DFT results

Al4SiGe3O14 (space group R-3m) / r2SCAN / volume 9.0 Å³ per atom
NaGaSe2 (space group R-3m) / WC / volume 21.5 Å³ per atom
AlAuFeTa (space group F-43m) / r2SCAN (remark: not the ground state) / volume 15.5 Å³ per atom
GeSi7 (space group P3m1), biaxially strained by -0.5% in the (10-10) plane / LDA / volume 19.9 Å³ per atom
Mn3W2MoNb3Ta3 (space group Imm2) / r2SCAN / volume 15.6 Å³ per atom
In2AuSbTe2 (space group I-4m2) / HSE06 / volume 33.9 Å³ per atom
GaRbO2 (space group I-42d) / PBEsol / volume 16.1 Å³ per atom
VMn3Ge2C2 (space group P3m1) / r²SCAN+rVV10 / volume 11.2 Å³ per atom
Be7MgS5Se3 (space group P3m1) / r²SCAN0+SOC / volume 16.3 Å³ per atom
Ta5V (space group Cmmm), +0.75% biaxial strain in the (010) plane / HISS / volume 17.5 Å³ per atom
fergusonite LaNbO4 (space group C2/c), -0.8% uniaxial strain along [001] / PBEsol / volume 13.5 Å³ per atom; vs measured: unstrained LaNbO4 (C2/c): volume 13.85 Å³/atom (diffraction)
ZrYN2 (space group R-3m) / r²SCAN+D3(BJ)+SOC / volume 13.0 Å³ per atom